Simulation summary

Mn2FeAl in No. 123 / SevenNet-0 (machine-learned potential) / ω_max(Γ) of the simulation cell 317.9 cm^-1
Pb2SnS2Te in No. 164, +2.4% uniaxial deformation along [0001] / PET-OMAD-S (machine-learned potential) / elastic strain energy 1.961 meV per atom / σ_uniaxial (tensile > 0) 0.970 GPa
MgCdZnO3 in No. 160 / evGW0@PBEsol / calculated band-gap energy 1.87 eV
GaAl2N3 in No. 139, at a pressure of 10 GPa / r²SCANh / calculated band-gap energy 4.39 eV; vs expt.: GaAl2N3 (alloy, P63mc): band gap 4.87 eV (film, optical transmittance and reflectance)
Ni4Ag4Ge in I4/mmm / MACE-MPA-0 (machine-learned potential) / lowest optical-branch frequency at the BZ center (negative for an imaginary mode) 60.07 cm^-1
Ti2Se in No. 194, lattice parameters set to Zr2Se values / HSE06 hybrid DFT / lowest optical-branch frequency at the BZ center (negative for an imaginary mode) 79.62 cm^-1
CaTiPt2Sn in No. 119 / DFT (PBEsol) / ΔH_f -0.79 eV/atom
Hf2VMo2 in No. 166 / r2SCAN meta-GGA / mass per unit volume 11.48 g/cm^3 / average distance from each atom to its closest neighbor 2.708 angstrom / a-axis lattice constant 4.644 angstrom / c 13.93 angstrom / Hf-site bond length averaged over the 14 nearest neighbours 3.015 angstrom
MgAu4Sn in No. 216 / DFT (PBEsol) / lowest optical-branch frequency at the BZ center (negative for an imaginary mode) -57.62 cm^-1
CaMgTe2 in No. 115 / evGW0@r²SCAN / calculated band-gap energy 4.00 eV
AlB3N3Sb in No. 8 / PET-OMat-S (machine-learned potential) (remark: without LO-TO splitting) / highest optical phonon frequency at Γ 1153 cm^-1
TaNb2Si3C6 in No. 156 / DFT (PBEsol) / C33 412.5 GPa / C44 40.52 GPa / ν (Hill average) 0.327 / polycrystalline longitudinal elastic wave velocity v_l 7.229 km s⁻¹ / transverse elastic wave velocity in the polycrystal 3.666 km s⁻¹ / Debye temperature derived from elastic moduli 533.0 K